Simulation summary

* TaWMoN<sub>3</sub> in R3, No. 146, under biaxial strain of -1.5% in the (0001) plane: optB88-vdW volume 10.3 Å³ per atom
* La2LuAl3O9 in Cmmm: DFT-r2SCAN volume 10.5 Å³ per atom
* ordered Hf<sub>0.5</sub>Zr<sub>0.5</sub>NbO<sub>4</sub> in Pmm2, No. 25: PBE+D3(BJ) volume 10.8 Å³ per atom
* WMnCo<sub>2</sub>P<sub>2</sub> in Pmn2<sub>1</sub>, No. 31, under biaxial strain of +3% in the (100) plane: MACE-MPA-0 (machine-learned potential) volume 11.9 Å³ per atom
* W<sub>2</sub>NiAl<sub>5</sub> in P4/mmm, No. 123: DFT-PBE volume 14.6 Å³ per atom
* GaAl2 in P-3m1, -2.4% biaxial strain in the (0001) plane: DFT-r2SCAN (remark: doubtful: the k-mesh, or the interpolation on it, may be too coarse) volume 15.8 Å³ per atom
* B2 YZn in Pm-3m, No. 221: DFT-r2SCAN volume 22.6 Å³ per atom [lab value: volume = 22.90 Å³/atom (diffraction)]
* Na2PtCl6 in Fm-3m: DFT (LDA) volume 22.0 Å³ per atom